DFT results

When MgPtGa (#107) is calculated with r²SCAN, the ΔHf is -0.7 eV atom⁻¹.
When BaSrMgS₂I₂ (#65) is calculated with r²SCAN, the ΔE relative to the I4mm configuration is 0.174 meV/atom.
We ran HSE on NiTa2Cl12 (P-1) (-3.6% uniaxial strain along [100], other dimensions held) and found that its theoretical band gap is 3.5 eV.
When Pb₃NiO₄ (#167) is calculated with GGA-PBEsol (remark: doubtful), the me* is 1.22 m0.
We ran PET-OMAD-S (machine-learned potential) on alpha-cristobalite GeO2 (P41212) (+2.4% shear strain between [100] and [001]) and found that its total energy per atom referenced to zero strain is 1.155 meV/atom and its stress in shear is 1.038 GPa.
We ran GGA-PBEsol on Sr2Pb2Mg2P2BiSb (Cm) (remark: doubtful) and found that its direction-averaged hole mass mh (harmonic mean) is 0.120 m0.
When Pt2RhAl3 (P4/mmm) is calculated with HSE, the N(E) within ~0.2 eV of EF is 0.260 states/eV per atom.
We ran MACE-MPA-0 (machine-learned potential) on Al₆NPAs₄ (#6) and found that its bulk elastic modulus is 84 GPa.
When C10H10Cl4N2Pt (C2/m) (at 3 GPa) is calculated with DD-r²SCANH, the theoretical smallest valence-to-conduction band gap at the same k-point is 3.114 eV.
When La₂NiFeSi₄ (#38) is calculated with GGA-PBEsol, the magnetization M is 0.1 Bohr magnetons per atom.
We ran HSE06+D3(BJ) on C₆H₂F₄ (#14) and found that its lowest ω_opt(Γ) (< 0 if imaginary) is 25.73 1/cm.
When KNbO₃ (#221) (at 8 GPa) is calculated with HSE, the V/N is 12 Å³/atom. In the lab, KNbO3 (P4mm) at ambient pressure shows a volume of 12.98 Å³/atom (diffraction).
We ran r²SCAN on ZnS (P63mc) (+2% biaxial strain in the (0001) plane) and found that its V/N is 20 Å³/atom. Experiment gives unstrained ZnS (10-layer polytype, P63mc) a volume of 19.76 Å³/atom (diffraction).
We ran GGA-PBEsol on FeRuPt4Ni4 (P4mm) (+1.5% biaxial strain in the (110) plane, other dimensions held) and found that its magnetization M is 0.6 Bohr magnetons per atom.
We ran r²SCAN+D3(BJ)-ATM on Ti₃W₅ (#229) and found that its N(E) within ~0.2 eV of EF is 1.253 states/eV per atom.
We ran PBEsol+D3(BJ) on PbMg₃SeTe₃ (#25) (remark: doubtful: it includes the strain energy of another functional's geometry) and found that its ΔHf is -0.6 eV atom⁻¹.
When Rb2MgMnF6 (P4/mmm) (+0.5% biaxial strain in the (001) plane) is calculated with PBEsol+U (remark: not the ground state), the largest local magnetic moment (spin contribution) is 4.683 μB.
When CaMg₂Hg₃O₆ (#12) is calculated with GGA-PBEsol, the a is 5.744 Å, the lattice constant b is 9.961 Å, the length of lattice vector c is 6.331 Å, the theoretical density is 7.550 g/cm3, the mean nearest-neighbour distance is 2.023 Å and the conventional unit-cell parameter β is 107.3 degrees.
We ran GGA-PBEsol on Sr₂MnWO₆ (#14) (remark: not the ground state) and found that its GH is 53.13 GPa, its E_Hill is 138.7 GPa, its largest local magnetic moment (spin contribution) is 4.103 μB, its Poisson's ratio (Voigt–Reuss–Hill average) is 0.305, its polycrystalline longitudinal elastic wave velocity vl is 5.311 km s⁻¹ and its polycrystalline shear wave velocity is 2.811 km s⁻¹. In the lab, it shows an ordered moment of 4.54 μB (for Mn, 2.4 K, neutron powder diffraction).
When BeZn₅S₄Te₂ (#146) is calculated with GW (G0W0 from r²SCAN), the onset energy of strong light absorption (abs. coeff. 10/μm) is 4.205 eV, the reflectivity at 589 nm is 18.94 %, the refractive index n (λ = 589 nm) is 2.541, the absorption index k at 589 nm is 0.000, the refractive index n (λ = 193 nm) is 2.928 and the absorption index k at 193 nm is 1.982.
When CoPt6Al (P4/mmm) is calculated with EAM (force field), the GH is 68.92 GPa, the E_Hill is 189.9 GPa, the stiffness matrix element C11 is 332.4 GPa, the stiffness matrix element C12 is 230.4 GPa, the stiffness matrix element C13 is 226.3 GPa and the stiffness matrix element C33 is 309.0 GPa.
When TaNb2MoS8 (P-6m2) (+1.5% uniaxial strain along [1-100]) is calculated with rev-vdW-DF2, the N(E) within ~0.4 eV of EF is 0.537 states/eV per atom, the total energy per atom referenced to zero strain is 2.154 meV/atom and the uniaxial stress (tension positive) is 2.448 GPa.
When Pt2NiAgCo8 (P2/m) (-1% uniaxial strain along [010]) is calculated with HSE, the N(E) within ~0.4 eV of EF is 0.256 states/eV per atom, the spin polarisation in the vicinity of the Fermi level is -38.30 % and the largest local magnetic moment (spin contribution) is 2.230 μB.
We ran DFT-LDA on HfPt7 (Fm-3m) and found that its ΔHf is -0.5 eV atom⁻¹.
We ran rev-vdW-DF2 on TiSe₂ (#186) and found that its V/N is 22 Å³/atom. Experiment gives TiSe2 (P-3m1) a volume of 21.60 Å³/atom (diffraction).
When SiSSe (#46) is calculated with optB88-vdW, the me* is 0.79 m0.
We ran r²SCAN+SOC on Nb3Au2 (I4/mmm) and found that its N(E) within ~0.2 eV of EF is 0.674 states/eV per atom.
When P3-type NaVS₂ (+2% uniaxial strain along [11-20], other dimensions held) is calculated with GGA-PBEsol (remark: not the ground state), the magnetization M is 0.5 Bohr magnetons per atom.
When Mo3GeSi5 (I4mm) (+1% biaxial strain in the (110) plane) is calculated with PET-OMAD-S (machine-learned potential), the V/N is 14 Å³/atom.
We ran r²SCAN on Mo₄V (#87) and found that its N(E) within ~0.2 eV of EF is 0.487 states/eV per atom.
We ran r²SCAN on CdCuZn2Se4 (I-42m) (on the lattice of MgCuZn2Se4) and found that its theoretical band gap is 0.0 eV.
We ran rev-vdW-DF2 on Sn3O4 (P21/c) (+1.5% uniaxial strain along [001]) and found that its V/N is 17 Å³/atom.